Formula	Space group	System	Functional	Remark	Result	experimental value
Sn3N4	P31c	-	MACE-MPA-0 (machine-learned potential)	-	lowest optical phonon at the zone centre (negative if imaginary) 63.49 cm⁻¹	-
orthorhombic AgCuHgI4 (silver copper mercury iodide)	P222, no. 16	-	GFN1-xTB (tight binding)	-	volume 36.3 Å³/atom	-
tetragonal Na6BiAs (sodium bismuth arsenide)	P4/mmm, no. 123	-	DFT (PBEsol)	-	energy of formation -0.36 eV/atom	-
CaAgAs	P63/mmc	-	DFT (PBEsol)	-	elastic constant C44 28.59 GPa	-
NbWTa2Ge8	Pmmm	-	PBE+rVV10L	-	density of states within about 0.4 eV of the Fermi level 0.297 states/eV per atom	-
trigonal BaMg2P2 (barium magnesium phosphide)	P-3m1, no. 164	+2.25% (0001) biaxial strain	WC	-	mean electron mass 0.37 m_e	-
hexagonal InAlN2 (indium aluminum nitride)	P-6m2, no. 187	-	PET-MAD-S 1.6 (machine-learned potential)	-	volume 12.5 Å³/atom	-
GaAl5P3Sb3	Cm	-2% uniaxial strain along [010]	PET-OMat-S (machine-learned potential)	-	energy relative to the unstrained cell 2.570 meV/atom; uniaxial stress, positive in tension -1.662 GPa	-
CuAu-type BiLi	-	-	WC	-	density of states within about 0.2 eV of the Fermi level 0.325 states/eV per atom; mean Fermi velocity 13.01 10⁵ m/s	-
AgCuO	Cmcm	-	SevenNet-0 (machine-learned potential)	doubtful: it relaxed to a cell whose proportions differ from the given one's by over 8%	energy of formation -0.24 eV/atom	-
ruthenium	-	+0.5% (0001) biaxial strain	DFT (PBE)	-	density of states within about 0.2 eV of the Fermi level 0.776 states/eV per atom; mean Fermi velocity 6.979 10⁵ m/s	-
trigonal La3Ga5MnO14 (lanthanum gallium manganese oxide)	P321, no. 150	-	PBE+U	-	lattice constant a 8.288 Å; lattice constant c 5.143 Å	-
Sr2PbSnO6	Fm-3m	-	DFT (PBEsol)	-	lowest optical phonon at the zone centre (negative if imaginary) -204.9 cm⁻¹	-
stannite HgCu2SiTe4	-	-0.75% uniaxial strain parallel to [110]	PW91	-	energy relative to the unstrained cell 0.295 meV/atom; uniaxial stress, positive in tension -0.420 GPa	-
rhombohedral gallium(II) sulfide	R-3m, no. 166	-	PBE+D3(BJ)	-	elastic constant C33 40.63 GPa; elastic constant C44 10.92 GPa; Poisson's ratio (Hill average) 0.247	-
cubic CsGeI3	Pm-3m	-	AM05	-	volume 41.4 Å³/atom	CsGeI3 (R3m): volume 42.79 Å³/atom (293 K, diffraction)
monoclinic InGa2AlSb4 (indium gallium aluminum antimonide)	Pm, no. 6	-	PET-OMAD-S (machine-learned potential)	-	energy of formation -0.10 eV/atom	-
rhombohedral Hf2Zr3O10 (hafnium zirconium oxide)	R-3m, no. 166	-	DFT (PBE)	-	energy of formation -3.42 eV/atom	-
orthorhombic KLaTi2O6 (potassium lanthanum titanium oxide)	Amm2, no. 38	-	LDA+U	-	computed smallest direct gap 2.779 eV	-
CaSn3O4 (calcium tin oxide)	-	sheet	DFT (PBE)	-	computed band gap 1.85 eV	-
tetragonal Sr2RuNbO6 (strontium ruthenium niobium oxide)	I4/m, no. 87	-2% uniaxial strain parallel to [110]	DFT (PBEsol)	-	volume 12.2 Å³/atom	-
cubic strontium hafnate	Pm-3m, no. 221	-	DFT (r2SCAN)	-	volume 13.8 Å³/atom	-
tetragonal Sr2MnNbO6 (strontium manganese niobium oxide)	I4/mmm, no. 139	-	PBE+U	-	volume 13.0 Å³/atom	-
cubic calcium titanate	Pm-3m, no. 221	at 1.5 gigapascals	rigid-ion Morse (force field)	-	lowest optical phonon at the zone centre (negative if imaginary) 135.2 cm⁻¹	-
Al6Sb5As	Pm	-1.5% uniaxial strain along [100]	DFT (r2SCAN)	-	computed smallest direct gap 0.978 eV	-
rhombohedral MgCdSe2 (magnesium cadmium selenide)	R-3m, no. 166	-	PET-MAD-S 1.6 (machine-learned potential)	-	bulk modulus 65 GPa	-
trigonal Mo2STe3	P3m1, no. 156	-	rev-vdW-DF2	doubtful: the gap is so narrow that the bands may be inverted	mean electron mass 0.83 m_e	-
trigonal MgCdZn2S4 (magnesium cadmium zinc sulfide)	P3m1, no. 156	-3% uniaxial strain parallel to [0001]	DFT (PBEsol)	-	lowest optical phonon at the zone centre (negative if imaginary) 39.23 cm⁻¹	-
SrPb3	Pm-3m	-	DFT (PBEsol)	doubtful	density of states within about 0.2 eV of the Fermi level 0.453 states/eV per atom; mean Fermi velocity 4.659 10⁵ m/s	-
V4InC3	P63/mmc	+4.5% biaxial strain in the (0001) plane, other dimensions held	PET-OMAD-S (machine-learned potential)	-	energy relative to the unstrained cell 57.33 meV/atom; mean in-plane stress, positive in tension 17.54 GPa	-
antifluorite Li2Se	Fm-3m	+0.5% biaxial strain in the (110) plane	SevenNet-l3i5 (machine-learned potential)	-	volume 18.7 Å³/atom	unstrained Li2Se (Fm-3m): volume 18.05 Å³/atom (diffraction)
trigonal ScIn3N4 (scandium indium nitride)	P3m1, no. 156	+1.6% (0001) biaxial strain	hybrid DFT (HSE06)	-	computed smallest direct gap 1.560 eV	-